HfW$_{5}$N$_{6}$ [C2/m, no. 12]
functional: PET-OMat-S (machine-learned potential)
lowest zone-center optical phonon frequency (negative if imaginary): -263.2 cm^-1

Li$_{2}$Zn [R3m, no. 160]
functional: rev-vdW-DF2
calculated VBM–CBM gap: 0.0 eV

L12 AgAu$_{3}$
functional: PBE
mean density of states in a window of roughly ±0.2 eV centred on E$_{F}$: 0.261 states/eV per atom
mean Fermi speed: 10.13 10⁵ m/s

PdNi3Si4 [Pm]
functional: WC
mean density of states in a window of roughly ±0.2 eV centred on E$_{F}$: 0.258 states/eV per atom

zinc-blende ZnSe [F-43m, no. 216]
functional: PBEsol+D3(BJ)+SOC
VRH shear modulus G: 29.03 GPa
E$_{VRH}$: 76.52 GPa
single-crystal elastic constant C11: 93.56 GPa
single-crystal elastic constant C12: 58.42 GPa
single-crystal elastic constant C44: 40.64 GPa
expt.: shear modulus = 29.1 GPa, Young's modulus = 67.2 GPa (cubic), C11 = 82.6 GPa (cubic), C12 = 50.6 GPa (295 K, ultrasonic pulse echo), C44 = 44.1 GPa (cubic ZnS structure)

PbSi$_{3}$C$_{3}$Sn [Pmm2, no. 25]
functional: LAK
mean density of states in a window of roughly ±0.2 eV centred on E$_{F}$: 0.147 states/eV per atom

WC-type vanadium carbide, -1% biaxial strain in the (0001) plane
functional: r2SCAN
remark: without LO-TO splitting
highest optical phonon frequency at Γ: 515 cm^-1

TiMoN$_{2}$ [P6$_{3}$/mmc, no. 194], +1% biaxial strain in the (0001) plane
functional: PET-OMAD-S (machine-learned potential)
total energy per atom referenced to zero strain: 3.651 meV per atom
average in-plane stress (tensile positive): 5.983 GPa

NaCl-type tin selenide, -0.75% uniaxial strain along [001]
functional: LDA
remark: without LO-TO splitting
highest optical phonon frequency at Γ: 61 cm^-1

LaYAl2O6 [I-42m]
functional: PBEsol
atomic volume: 10 Å3/atom

AuCu$_{3}$Sn$_{4}$ [P2/m, no. 10], -1.5% uniaxial strain along [100]
functional: vdW-DF-cx
total energy per atom referenced to zero strain: 1.854 meV per atom
axial stress under uniaxial loading (tensile positive): -2.071 GPa

Cr$_{2}$WMoN$_{4}$ [Pmm2, no. 25], +0.75% biaxial strain in the (001) plane
functional: PBE
mean density of states in a window of roughly ±0.2 eV centred on E$_{F}$: 0.550 states/eV per atom
spin polarization ratio near the Fermi energy: 31.26 %
largest single-site spin moment (m$_{max}$): 1.493 μB

Cs2ZnSeSO6 [R-3m], R-3m order with 100% unlike pairs
functional: PBE+D3(BJ)
atomic volume: 18 Å3/atom

ordered Cd$_{0.25}$Zn$_{0.75}$Se [P3m1, no. 156]
functional: r2SCAN
remark: without LO-TO splitting
highest optical phonon frequency at Γ: 236 cm^-1

Ga$_{3}$PAs$_{2}$ [I-4m2, no. 119]
functional: GW (G₀W₀@PBE)
calculated minimum direct band gap: 1.963 eV

fcc copper
functional: GFN1-xTB (tight binding)
VRH shear modulus G: 18.25 GPa
E$_{VRH}$: 50.51 GPa
single-crystal elastic constant C11: 86.93 GPa
single-crystal elastic constant C12: 64.78 GPa
single-crystal elastic constant C44: 25.51 GPa
Poisson's ratio (Voigt–Reuss–Hill average): 0.383
expt.: shear modulus = 46 GPa (fcc), Young's modulus = 117 GPa (hard temper), C11 = 168 GPa (single crystal, 300 K), C12 = 121.6 GPa (fcc, 300 K, resonant ultrasound spectroscopy), C44 = 75.4 GPa (single crystal, 298 K, adiabatic), Poisson's ratio = 0.35 (fcc)

half-Heusler HfNiSi, -1.5% biaxial strain in the (001) plane
functional: PBEsol
atomic volume: 15 Å3/atom

CaF2-type nickel disilicide
functional: PBE
lowest zone-center optical phonon frequency (negative if imaginary): 301.2 cm^-1

CrFe$_{3}$Tl$_{2}$Se$_{4}$ [P-4m2, no. 115]
functional: rev-vdW-DF2
ΔH$_{f}$: -0.2 eV/atom

Cu$_{2}$BiSb [P-6m2, no. 187], -3% biaxial strain in the (0001) plane, other dimensions held
functional: PBE
remark: doubtful
total energy per atom referenced to zero strain: 26.84 meV per atom
average in-plane stress (tensile positive): -6.378 GPa

PtPd$_{3}$CuAl$_{3}$ [P4mm, no. 99], -2.4% biaxial strain in the (100) plane
functional: PBE
remark: doubtful
total energy per atom referenced to zero strain: 1.056 meV per atom

In$_{2}$GaAl$_{2}$P$_{5}$ [R3m, no. 160], +3.6% uniaxial strain along [1-100], other dimensions held
functional: r2SCAN
lowest zone-center optical phonon frequency (negative if imaginary): 45.64 cm^-1

Cs$_{2}$Sn$_{2}$Cl$_{3}$Br$_{3}$ [Pmm2, no. 25]
functional: WC
calculated VBM–CBM gap: 0.8 eV
expt.: CsSnCl1.5Br1.5 (alloy, Pm-3m): band gap = 2.26 eV (diffuse reflectance)

Gd2O2Se [P-3m1], -1.2% uniaxial strain along [0001]
functional: PBE
a-axis length: 3.920 Å
length of lattice vector c: 6.831 Å
calculated density: 7.774 g cm⁻³
⟨d$_{NN}$⟩: 2.442 Å
shortest O–neighbor distance in the first coordination shell: 2.302 Å
d$_{max}$ from O to its first coordination shell: 2.335 Å
expt.: unstrained Gd2O2Se (P-3m1): a = 3.873, c = 6.854 Å (diffraction)

NbVO$_{4}$ [Pmn2$_{1}$, no. 31], +0.75% uniaxial strain along [010]
functional: PBEsol
atomic volume: 11 Å3/atom

CuAg$_{7}$O$_{4}$ [R-3m, no. 166], +2% biaxial strain in the (10-10) plane
functional: PBEsol
calculated VBM–CBM gap: 0.0 eV

La$_{2}$SO$_{6}$ [C2/c, no. 15], -0.8% biaxial strain in the (010) plane
functional: PBE
d$_{max}$ from O to its first coordination shell: 2.466 Å
out-of-plane strain ε$_{⊥}$ for the (010) orientation: 0.819 %

NaSbTe$_{2}$ [R-3m, no. 166]
functional: PBEsol
VRH shear modulus G: 17.57 GPa
E$_{VRH}$: 44.35 GPa
E − E(P3m1): -166.1 meV per atom
Poisson's ratio (Voigt–Reuss–Hill average): 0.262
v$_{L}$ (polycrystal): 3.183 km s⁻¹

cinnabar-type mercury selenide, +1% biaxial strain in the (0001) plane, other dimensions held
functional: PBE+D3(BJ)
⟨d$_{NN}$⟩: 2.561 Å
shortest Se–neighbor distance in the first coordination shell: 2.561 Å
d$_{max}$ from Se to its first coordination shell: 2.561 Å

ZrWMo$_{4}$N$_{6}$ [P3m1, no. 156], +1.5% uniaxial strain along [1-100]
functional: PBEsol
mean density of states in a window of roughly ±0.4 eV centred on E$_{F}$: 0.418 states/eV per atom
total energy per atom referenced to zero strain: 3.193 meV per atom
axial stress under uniaxial loading (tensile positive): 6.912 GPa

KAg$_{2}$PS$_{4}$ [I-42m, no. 121]
functional: r2SCAN
remark: without LO-TO splitting
highest optical phonon frequency at Γ: 523 cm^-1

Ti$_{2}$CSn MAX phase, +1.6% biaxial strain in the (0001) plane
functional: PBE
mean density of states in a window of roughly ±0.2 eV centred on E$_{F}$: 0.462 states/eV per atom